| compound | symmetry | system | expt. | method | remark | energy of formation [eV/atom] |
|---|---|---|---|---|---|---|
| In3Sb3SeS8 | Cm | - | - | DFT-PBE | doubtful: it includes the strain energy of another functional's geometry | -0.37 |
| monoclinic NbTaO5 | P21/m | - | - | MACE-MPA-0+D3(BJ) (machine-learned potential) | - | -2.85 |
| monoclinic Zn4Sr7BaS12 | Pm | - | - | PET-MAD-S 1.6+D3(BJ) (machine-learned potential) | - | -2.05 |
| rhombohedral SnZn2GeS6 | R3 | - | - | PET-MAD-S 1.6+D3(BJ) (machine-learned potential) | - | -0.54 |
| cubic Sc4ZnMgS8 | F-43m | - | - | DFT-PBEsol | - | -1.72 |
| TaAs | I41md | - | - | DFT-PBEsol | - | -0.59 |
| monoclinic Mo2Te3S | Cm | - | - | rVV10 | - | -0.35 |
| orthorhombic MoGeSi | Pmn21 | - | - | DFT-r2SCAN | doubtful: it includes the strain energy of another functional's geometry | -0.28 |
| tetragonal Sn2NbTiBa4O12 | I4/mmm | - | - | DFT-PBEsol | - | -2.71 |
| monoclinic ReMoS4 | Cm | - | - | DFT-PBE | doubtful: it includes the strain energy of another functional's geometry | -0.58 |
| orthorhombic Nb2TaHf2N5 | Imm2 | - | - | SevenNet-0 (machine-learned potential) | - | -1.30 |
| rhombohedral Nb2LiNaO6 | R3 | - | - | DFT-PBE | - | -2.50 |
| rhombohedral Ta2LiNaO6 | R3 | - | - | DFT-PBEsol | - | -2.73 |
| WPtTe4 | P21/m | - | - | DFT-r2SCAN | doubtful: it includes the strain energy of another functional's geometry | -0.20 |
| rhombohedral Nb3TaLi4O12 | R3 | - | - | DFT-PBE | - | -2.64 |
| monoclinic WNbS2Te2 | Cm | two-dimensional (2D) nanosheet, 1-layer-thick film | - | rev-vdW-DF2 | - | -0.53 |
| monoclinic Zn5CdS4TeSe | Cm | - | - | MACE-MPA-0+D3(BJ) (machine-learned potential) | - | -0.71 |
| delta′-NbN | - | - | NbN (phase not stated): formation enthalpy = -59 kcal/mol (298 K) | DFT-r2SCAN | - | -1.31 |
| monoclinic NiCoPt6Si8 | Cm | - | - | DFT-PBEsol | - | -0.72 |
| monoclinic PbBaS2 | P21/c | - | - | DFT-PBEsol | doubtful: it includes the strain energy of another functional's geometry | -1.33 |
| trigonal Sc2Ge2Se3S2 | P-3m1 | - | - | DFT (LDA) | doubtful: it includes the strain energy of another functional's geometry | -1.08 |
| trigonal Ta2Te2SeS | P3m1 | - | - | PBE+D3(BJ) | - | -0.62 |
| rhombohedral BiSbSe3 | R3m | - | - | r2SCAN+rVV10 | doubtful: it includes the strain energy of another functional's geometry | -0.35 |
| orthorhombic BiGaNi2 | Pmn21 | - | - | vdW-DF-C09 | doubtful: it includes the strain energy of another functional's geometry | -0.06 |
| CdCl2 | R-3m | - | formation enthalpy = -389 kJ/mol, or -1.344 eV/atom (298 K) | PBE+D3(BJ) | - | -1.18 |
| rhombohedral InScO3 | R-3 | - | - | DFT-PBEsol | - | -2.60 |
| orthorhombic PdTiSi2 | Pmc21 | - | - | DFT-PBE | doubtful: it includes the strain energy of another functional's geometry | -0.48 |
| Ga5P2As2Sb | R3m | - | - | PET-MAD-S 1.6+D3(BJ) (machine-learned potential) | - | -0.38 |
| Sc2Se2Te | R-3m | - | - | PET-OMat-S (machine-learned potential) | doubtful: it includes the strain energy of another functional's geometry | -1.48 |
| L10 FePt | P4/mmm | - | formation enthalpy = -45.9 kJ/mol (give or take 0.02) | MACE-MPA-0 (machine-learned potential) | - | -0.23 |
| Sr2AgAuBi2 | P-6m2 | - | - | DFT-PBE | - | -0.67 |
| rhombohedral Sb2Se3 | - | two-dimensional (2D) nanosheet, 1-layer-thick film | - | r2SCAN+D3(BJ) | - | -0.22 |